Computed values

compound	space group	case	theory	remark	highest-frequency Γ mode without LO–TO splitting [cm-1]	expt.
Pt1 S2	P-3m1	-	r²SCAN+D3(BJ)-ATM	doubtful: it relaxed to a cell whose proportions differ from the given one's by over 8%; without LO-TO splitting	344	Pt1 S2 (P-3m1): highest zone-centre phonon = 343 cm⁻¹ (film, Raman)
Al1 Ga1 Sb2	P-4m2	-	LDA	without LO-TO splitting	334	-
In2NiSn	P3m1	-	SevenNet-l3i5 (machine-learned potential)	without LO-TO splitting	197	-
Ge1 Sn1	P63mc	-	LDA	without LO-TO splitting	243	-
HfO2	P42/nmc	-2.4% biaxial strain in the (100) plane	PET-MAD-S 1.6 (machine-learned potential)	without LO-TO splitting	699	unstrained HfO2 (P21/c): highest zone-centre phonon = 773 cm⁻¹ (Raman scattering)
InAlN2	P3m1	+1% uniaxial strain along [0001]	PET-OMat-S (machine-learned potential)	without LO-TO splitting	684	-
Ge4 S1 Se2 Te1	Cm	-	PET-OMat-S (machine-learned potential)	without LO-TO splitting	226	-
In1 S1	R3m	in the unit cell of InSe	MACE-MPA-0+D3(BJ) (machine-learned potential)	without LO-TO splitting	268	unstrained In1 S1 (Pnnm): highest zone-centre phonon = 317.6 cm⁻¹ (single crystal, 300 K, Raman scattering)
Al1 In1 P1 Sb1	R3m	in the unit cell of InAlAsSb	GGA-PBEsol	without LO-TO splitting	384	-
half-Heusler ThPtSn	-	-	r²SCAN	without LO-TO splitting	142	-
cubic antiperovskite Ca3NP	-	-	GGA-PBE	without LO-TO splitting	370	-
CuPt-ordered GaAlAs2	R3m	at a pressure of 2 GPa	GFN1-xTB (tight binding)	without LO-TO splitting	342	-
cubic perovskite CsCdF3	Pm-3m	+2% uniaxial strain along [110]	GGA-PBEsol	without LO-TO splitting	388	-
Al3 Co1	Pm-3m	[111] axis strained uniaxially by -2.4%	GGA-PBEsol	without LO-TO splitting	428	-
Al2 N1 P1	P3m1	under biaxial strain of -2% in the (0001) plane	PBEsol+D3(BJ)	without LO-TO splitting	658	-
Lu1 O4 Ta1	I41/amd	-	GGA-PBEsol	without LO-TO splitting	937	-
KTlCl2	P-3m1	-	LDA	without LO-TO splitting	169	-
Cd4 Pb2 S3 Se3	P3m1	-	LDA	without LO-TO splitting	291	-
La1 Li1 O9 Sr1 Zr3	P3m1	-	SevenNet-0 (machine-learned potential)	without LO-TO splitting	836	-
coloradoite (HgTe)	-	under uniaxial strain of +1.6% in the [110] direction, other dimensions fixed	LDA	without LO-TO splitting	115	HgTe (zinc blende, F-43m): highest zone-centre phonon = 116 cm⁻¹ (film, 1.5 K, resonant Raman scattering)
Mg1 Mo1 O4	I41/amd	in the unit cell of MgCrO4	GGA-PBEsol	without LO-TO splitting	1007	-
TlGaSeTe	P-6m2	-	PET-MAD-S 1.6+D3(BJ) (machine-learned potential)	without LO-TO splitting	288	-
1T-TaSe2	-	under biaxial strain of -0.75% in the (0001) plane	PBE+D3(BJ)	without LO-TO splitting	272	-
Ag1 Na1 O6 Ta2	R3	-	MACE-MPA-0 (machine-learned potential)	without LO-TO splitting	909	-